DFT results

When CaAl2HfO6 (R32) is calculated with r2SCAN+rVV10, the computed band gap is 4.33 eV.
When ZrV2N3 (C2/m) is calculated with MACE-MPA-0 (machine-learned potential), the lowest optical phonon at the zone centre (negative if imaginary) is -53.60 cm⁻¹.
We ran revTPSS on a freestanding sheet of Ga2SeS (-1% uniaxial strain along a shortest lattice vector) (remark: doubtful) and found that its hole mass (harmonic mean over directions) is 2.683 m_e.
We ran MS2 on orthorhombic FeS2 and found that its mean electron mass is 0.83 m_e.
We ran PBE on In2AlPSb2 (Imm2) and found that its volume is 30.8 Å³/atom.
When Pt2Pd3RuSi3 (Pm) (-0.75% uniaxial strain along [100]) is calculated with PET-OMat-S (machine-learned potential), the energy relative to the unstrained cell is 0.380 meV/atom and the uniaxial stress, positive in tension is -1.084 GPa.
We ran PBE on Cu2MgMn3O8 (R-3m) (remark: doubtful: the gap is so narrow that the bands may be inverted) and found that its mean electron mass is 0.82 m_e.
Experimentally, Hg3S2Cl2 (I213) has an optical gap of 3.2 eV. We ran HSE06@PBE on corderoite (Hg3S2Cl2) (I213) and found that its computed smallest direct gap is 3.004 eV.
When WSSe (Cm) (-1.6% biaxial strain in the (100) plane) is calculated with PBE+D3(BJ), the hole mass (harmonic mean over directions) is 0.843 m_e, the energy relative to the unstrained cell is 8.360 meV/atom and the mean in-plane stress, positive in tension is -4.510 GPa.
We ran r²SCAN on TiNb2MoN4 (P3m1) (+0.5% biaxial strain in the (11-20) plane) and found that its strain normal to the (11-20) plane is -0.345 %.
When SnSiO4 (P21/c) (+2% uniaxial strain along [100], other dimensions held) is calculated with HSE06@PBE, the computed band gap is 3.72 eV.
Experimentally, NiSi (Pnma) has a volume of 12.10 Å³/atom (diffraction). We ran PET-MAD-S 1.6 (machine-learned potential) on B31 NiSi and found that its volume is 11.9 Å³/atom.
We ran optB88-vdW on Al3B5N8 (Cm) (+1% uniaxial strain along [100]) (remark: doubtful) and found that its hole mass (harmonic mean over directions) is 0.736 m_e.
We ran revPBE on Ni3Si (Pm-3m) (remark: doubtful) and found that its density of states within about 0.2 eV of the Fermi level is 0.464 states/eV per atom.
Experiment gives K2NaAlF6 (Fm-3m) a refractive index of 1.376 (elpasolite, at 589 nm). When elpasolite (K2NaAlF6) is calculated with PBE, the lowest optical phonon at the zone centre (negative if imaginary) is 43.37 cm⁻¹, the mean electronic relative permittivity is 1.967, the long-wavelength refractive index (mean over directions) is 1.402 and the birefringence (extraordinary less ordinary index) is 0.000.
When Ge2SSe (P1) is calculated with PBEsol (remark: doubtful: it includes the strain energy of another functional's geometry), the energy relative to the Pm order is -0.240 meV/atom.
When Ge2SbScSe5 (P3m1) is calculated with rev-vdW-DF2, the volume is 24.1 Å³/atom.
When Fe3Ni5 (Pmm2) (-0.5% biaxial strain in the (001) plane) is calculated with MEAM (force field), the energy relative to the unstrained cell is 0.517 meV/atom and the mean in-plane stress, positive in tension is -1.460 GPa.
We ran PBEsol on MnFePtNi9 (P4mm) (+4.5% shear strain between [001] and [110]) and found that its net moment is 0.97 μB/atom.
Experimentally, YZn (Pm-3m) at ambient pressure has a volume of 22.90 Å³/atom (diffraction). We ran r²SCAN on CsCl-type YZn (at 6 GPa) and found that its volume is 20.9 Å³/atom.
When NiB (P63/mmc) is calculated with PBEsol, the density of states within about 0.2 eV of the Fermi level is 0.551 states/eV per atom and the mean Fermi velocity is 3.903 10⁵ m/s.
When Ir3CuAl12 (Pmm2) (at 2.5 GPa) is calculated with r2SCAN+rVV10, the density of states within about 0.4 eV of the Fermi level is 0.220 states/eV per atom.
In experiments on Pt (Fm-3m), the bulk modulus is 276.4 GPa (300 K, isothermal, reduced from shock-wave data). We ran r²SCAN on face-centered cubic Pt and found that its bulk modulus is 273 GPa.
We ran r²SCAN on AgPdV2F11 (P-1) and found that its largest spin moment on one atom is 1.570 μB.
We ran PET-OMAD-S (machine-learned potential) on AgCuAu2Sn2 (Immm) (-2% biaxial strain in the (010) plane) and found that its volume is 18.4 Å³/atom.
We ran r²SCAN on NaCl-type CuO and found that its density of states within about 0.2 eV of the Fermi level is 0.720 states/eV per atom and its mean Fermi velocity is 4.705 10⁵ m/s.
In the lab, TiNBr (Pmmn) shows a volume of 18.26 Å³/atom (diffraction). We ran vdW-DF-C09 on α-TiNBr (Pmmn) and found that its volume is 17.6 Å³/atom.
We ran MACE-MPA-0 (machine-learned potential) on Ba8Sb4OH2 (I4/mmm) and found that its energy of formation is -1.19 eV/atom.
When a sheet of GeBrI (+0.5% biaxial strain in its plane) is calculated with r²SCAN (remark: doubtful), the electron affinity is 4.12 eV.
When CrNbO4 (I-4m2) is calculated with PBEsol, the net moment is 0.49 μB/atom.
We ran PBEsol on MgCdZn2S4 (P3m1) (+1% biaxial strain in the (0001) plane, other dimensions held) (remark: without LO-TO splitting) and found that its top optical phonon is 370 cm-1.
When fluorite-type CoSi2 (Fm-3m) (+2% uniaxial strain along [111], other dimensions held) is calculated with PBE, the mean distance to the nearest neighbour is 2.332 Å, the shortest distance from Co to its first shell of neighbours is 2.332 Å and the longest distance from Co to its first shell of neighbours is 2.347 Å.